Calculated properties

When orthorhombic platinum monosilicide (space group Pnma) ((001)-plane biaxial strain: -3.6%) is calculated with DFT (PBE), the volume is 15 Å³ per atom. When unstrained PtSi (Pnma) is measured, the volume is 14.95 Å³/atom (diffraction).
When Ba3AlNbO7 (space group I4mm) is calculated with SevenNet-l3i5 (machine-learned potential), the volume is 15 Å³ per atom.
We ran PBE+D3(BJ) on wurtzite indium(III) antimonide (space group P63mc) and found that its volume is 35 Å³ per atom. As measured, InSb (F-43m) has a volume of 33.85 Å³/atom (diffraction).
We ran DFT (PBE) on NbW2Mo (space group Pm) (uniaxially strained by -0.75% along [100]) and found that its volume is 16 Å³ per atom.
We ran DFT (PBEsol) on NaLiTa2O6 (space group P4/mmm) and found that its volume is 12 Å³ per atom.
We ran MACE-MPA-0 (machine-learned potential) on Ba2HfTaO6 (space group P4/mmm) and found that its volume is 15 Å³ per atom.
We ran DFT (PBEsol) on cubic perovskite cesium strontium bromide and found that its volume is 41 Å³ per atom.
We ran r2SCAN+rVV10 on Sn3Pb3C4Ge2 (space group P3m1) and found that its volume is 21 Å³ per atom.
We ran DFT (PBE) on K5Ag3 (space group P3m1) and found that its volume is 52 Å³ per atom.
When CoNi3Si8 (space group R-3m) is calculated with CHGNet 0.3.0 (machine-learned potential), the volume is 13 Å³ per atom.
We ran DFT (PBE) on MgCd5S3Se3 (space group P3m1) and found that its volume is 27 Å³ per atom.
When HfTiSi2 (space group P21/m) (+1.2% biaxial strain in the (001) plane) is calculated with PET-OMat-S (machine-learned potential), the volume is 16 Å³ per atom.
When antiperovskite Y3TlC (space group Pm-3m) is calculated with WC, the volume is 23 Å³ per atom.
When TaVWN3 (space group Amm2) (uniaxially strained by +1.2% along [001]) is calculated with DFT (PBEsol), the volume is 10 Å³ per atom.
We ran DFT (PBE) on spinel CuAl5S8 and found that its volume is 18 Å³ per atom.
We ran DFT (PBEsol) on antifluorite Be2Si and found that its volume is 12 Å³ per atom.